1. Ag2IrF6 (space group P-31m): r2SCAN meta-GGA lattice parameter a 5.572 Å, lattice constant c 4.919 Å
2. tetragonal Co3 Si1 (space group I4/mcm): GAM DOS within ~0.4 eV of EF 1.131 states/eV per atom, DOS spin polarization near EF -68.33 %, highest spin magnetic moment among all atomic sites 1.143 μ_B
3. triclinic Al3 As1 In1 P3 (space group P1), Sn_{Al} (site 2 of 3), site fraction 1/12: DFT-LDA (remark: doubtful: it includes the strain energy of another functional's geometry) energy of substitution 2.00 eV
4. tetragonal Co1 Ga3 Ni2 (space group P4/mmm), Pt_{Co}, site fraction 1/4: DFT (PBEsol) DOS within ~0.4 eV of EF 0.515 states/eV per atom, DOS spin polarization near EF 1.48 %, net magnetic moment of the simulation cell (spin only) 1.285 μ_B, highest spin magnetic moment among all atomic sites 0.492 μ_B
5. monoclinic In5 P3 Sb2 (space group C2), P_{Sb}×, 40-atom supercell, referenced to the pure elements: r²SCAN+SOC (remark: doubtful: it includes the strain energy of another functional's geometry) defect formation energy -0.18 eV
6. hexagonal Co2 Ru1 Sc3 Sn3 (space group P6̄2m), (101̄0) face, film thickness 6.4 Å: r2SCAN meta-GGA net spin moment 0.06 μB/atom
7. hexagonal Al2 Pd1 Pt1 Zr2 (space group P6̄m2), Cu_{Pd}, site fraction 1/6: r²SCAN+SOC (remark: doubtful: the cells may differ in a second way, such as a distortion that only some of them made, so their differences needn't come from the stated change) DOS within ~0.4 eV of EF 0.661 states/eV per atom
8. tetragonal Ag1 Au9 In2 (space group P4/mmm), V_{Au}× (site 3 of 4), cell size N_atoms = 24: HSE06 hybrid DFT DOS within ~0.4 eV of EF 0.258 states/eV per atom
9. triclinic Cd2 Hg1 S8 Zn5 (space group P1), V_{Zn}× (site 1 of 5), cell size N_atoms = 32: r2SCAN meta-GGA average displacement of first-nearest-neighbor atoms away from the defect site -0.005 Å, max. displacement of host atoms 0.119 Å
10. cubic Bi3 Pu4 Sb1 (space group Pm3̄m): PET-OMat-S (machine-learned potential) volume per atom 32.5 Å^3/atom
11. rhombohedral Pd4 Rh1 (space group R3̄m), (101̄1) face, film thickness 7.1 Å: DFT (PBEsol) surface formation energy 2.06 J/m^2
12. orthorhombic Mo3 W5 (space group Pmm2), V_{W}× (site 1 of 5), cell size N_atoms = 32: optB88-vdW DOS within ~0.4 eV of EF 0.572 states/eV per atom
13. V3Ru (space group Fm-3m), neutral Ru vacancy, 32-atom cell, Ru-rich: PET-OMat-S (machine-learned potential) defect formation energy 4.12 eV
14. Hf3TiBi2P2 (space group P3m1), (11-20) surface, 9.4 Å film: GAM work function Φ 3.96 eV
15. tetragonal La1 Mg2 Si2 (space group P4/mmm), Siᵢ×, 40-atom supercell, referenced to the pure elements: r²SCAN+SOC (remark: doubtful: it includes the strain energy of another functional's geometry) defect formation energy 2.53 eV
16. cubic O8 Si1 Sn6 (space group F4̄3m), silicon-site vanadium, site fraction 1/4: r2SCAN meta-GGA lattice parameter a 10.41 Å, volume change per atom 1.627 %
17. tetragonal Al2 Ga1 Hf1 (space group I4/mmm), Si_{Al}, site fraction 1/18: HSE06 hybrid DFT DOS within ~0.4 eV of EF 0.227 states/eV per atom
18. rhombohedral Cs3 F6 Rh1 (space group R3̄), Rb_{Cs} (site 1 of 2), site fraction 1/9: M05-2X calculated largest energy gap near the Fermi level 9.045 eV, calculated ε(lowest unoccupied) − ε(highest occupied) 9.045 eV
19. tetragonal Ag4 Hf1 Mg5 (space group P4/mmm): DFT (PBEsol) DOS within ~0.4 eV of EF 0.445 states/eV per atom
20. hexagonal Bi2 O9 Si3 (space group P6₃/m), Se_{Bi}, site fraction 1/4: PBE0 calculated largest energy gap near the Fermi level 3.237 eV, net magnetic moment of the simulation cell (spin only) 1 μ_B, highest spin magnetic moment among all atomic sites 0.475 μ_B
21. monoclinic Ti4 Zr1 (space group C2/m), W_{Ti}, site fraction 1/24: HSE06 hybrid DFT energy of substitution 0.57 eV
22. 1T-TaS2 (space group P-3m1), Cr substituting for Ta, 11.1% Cr: DFT-LDA DOS within ~0.4 eV of EF 0.452 states/eV per atom, DOS spin polarization near EF -6.32 %, net magnetic moment of the simulation cell (spin only) 2.071 μ_B, highest spin magnetic moment among all atomic sites 2.067 μ_B
23. monoclinic Co2 Nb1 Te3 (space group P2₁/m), free-standing 2D crystal, 1 layer thick: PBEsol+DMFT calculated band gap 0.00 eV
24. K2HOBr (space group P21/m): HSE06 hybrid DFT calculated band gap 5.10 eV
25. TiZnGa (space group P-6m2), (11-20) surface, 12.5 Å film: HSE06 hybrid DFT DOS within ~0.2 eV of EF 0.384 states/eV per atom
26. orthorhombic La5 Ru1 Sn2 (space group Pbam): r²SCAN+D3(BJ)+SOC (remark: doubtful: it includes the strain energy of another functional's geometry) E_form -0.72 eV atom⁻¹
27. orthorhombic Mg1 Se2 Zn1 (space group Pmc2₁), As_{Se} (site 2 of 2), site fraction 1/16: DFT-LDA net magnetic moment of the simulation cell (spin only) 0.983 μ_B, highest spin magnetic moment among all atomic sites 0.519 μ_B
28. monoclinic Pb6 S5 (space group C2/m), (110) face, film thickness 5.9 Å: r2SCAN meta-GGA surface formation energy 0.28 J/m^2
29. Fe2NiGa (space group P4/mmm): PET-OMat-S (machine-learned potential) G_Hill 56.16 GPa, Hill-averaged Young's modulus 149.0 GPa, elastic constant C11 171.6 GPa, elastic constant C12 151.4 GPa, elastic constant C13 103.0 GPa, elastic constant C33 232.6 GPa
30. trigonal Ga1 H1 Si1 Sr1 (space group P3m1): r2SCAN meta-GGA lattice parameter a 4.166 Å, lattice constant c 4.988 Å, density ρ 4.130 g/cm³; vs expt.: a = 4.188, c = 5.003 Å (diffraction)
31. tetragonal magnesium silicide (Mg₂Si) (space group P4/nmm), (100) face, film thickness 10.3 Å: sX-LDA DOS within ~0.2 eV of EF 0.249 states/eV per atom
32. hexagonal Al1 Co1 Ti1 (space group P6₃/mmc): vdW-DF2 calculated band gap 0.00 eV